DFT results

Experiment gives Si (Fd-3m) a bulk modulus of 98 GPa (isothermal). Calculations on cubic Si (silicon) in Pm-3m, no. 221 with vdW-DF-cx yield a bulk modulus B of 96 GPa.
Calculations on rhombohedral Li2HfTeO6 in R3, no. 146 with MACE-MPA-0+D3(BJ) (machine-learned potential) yield a bulk modulus B of 128 GPa.
With PET-OMAD-S (machine-learned potential), we obtain for rhombohedral BeCd3Zn3Se7 in R3m, no. 160 a bulk modulus B of 57 GPa.
In the lab, Ge (diamond, Fd-3m) shows a bulk modulus of 75 GPa (single crystal, adiabatic). With GGA-PBE, we obtain for simple cubic germanium a bulk modulus B of 70 GPa.
Calculations on rhombohedral Sc2InAlN4 in R-3m, no. 166 with PET-OMat-S+D3(BJ) (machine-learned potential) yield a bulk modulus B of 202 GPa.
Calculations on monoclinic Si8C7Ge in Pm, no. 6 with PET-OMAD-S (machine-learned potential) yield a bulk modulus B of 184 GPa.
With GGA-PBE, we obtain for SiGe in Pmma a bulk modulus B of 75 GPa.
Experiment gives SiC (phase not stated) a bulk modulus of 224 GPa. Calculations on monoclinic SiC (silicon carbide) in P2_1, no. 4 with GGA-PBEsol yield a bulk modulus B of 142 GPa.
With GGA-PBE, we obtain for rhombohedral YInO3 (yttrium indium oxide) in R32, no. 155 a bulk modulus B of 143 GPa.
Calculations on rhombohedral Mg3ZnO4 in R-3m, no. 166 with optB88-vdW yield a bulk modulus B of 151 GPa.
Calculations on orthorhombic WMoIrAg in Pmm2, no. 25 with SevenNet-0 (machine-learned potential) (remark: doubtful: it relaxed to a cell whose proportions differ from the given one's by over 8%) yield a bulk modulus B of 287 GPa.
As measured, unstrained InN (Fm-3m) has a bulk modulus of 170 GPa. Calculations on rock-salt InN in Fm-3m (on the lattice of ZrN) with MACE-MPA-0 (machine-learned potential) yield a bulk modulus B of 240 GPa.
Calculations on cubic Li2PtIn in F-43m, no. 216 with GGA-PBE yield a bulk modulus B of 72 GPa.
With PET-OMAD-S (machine-learned potential), we obtain for monoclinic Ta2Nb2TiC5 in Cm, no. 8 a bulk modulus B of 279 GPa.
Calculations on orthorhombic TiSnS4 in Imma, no. 74 with PET-MAD-S 1.6 (machine-learned potential) yield a bulk modulus B of 46 GPa.
Calculations on B2 TiRu in Pm-3m, no. 221 with PW91 yield a bulk modulus B of 215 GPa.
In experiments on AlN (Fm-3m), the bulk modulus is 221 GPa (rocksalt). Calculations on B1 aluminum nitride with GGA-PBEsol yield a bulk modulus B of 263 GPa.
With PET-OMAD-S (machine-learned potential), we obtain for In2Ga2Al3Sb7 in I-4m2 a bulk modulus B of 46 GPa.
With SevenNet-0 (machine-learned potential), we obtain for cubic Ba2NaRuO6 in Fm-3m, no. 225 a bulk modulus B of 77 GPa.
Calculations on tetragonal Al3As2Sb in I-4m2, no. 119 with PBE+D3(BJ) yield a bulk modulus B of 66 GPa.
Experimentally, YSe (Fm-3m) has a bulk modulus of 82 GPa. With GGA-PBE, we obtain for B1 yttrium monoselenide a bulk modulus B of 79 GPa.
Calculations on PbSrTi2O6 in Pmm2 with GGA-PBE yield a bulk modulus B of 59 GPa.
Calculations on tetragonal AlBP2 in P-4m2, no. 115 with GGA-PBE yield a bulk modulus B of 110 GPa.
With GGA-PBE, we obtain for tetragonal Cd3SSe2 in I-4m2, no. 119 a bulk modulus B of 48 GPa.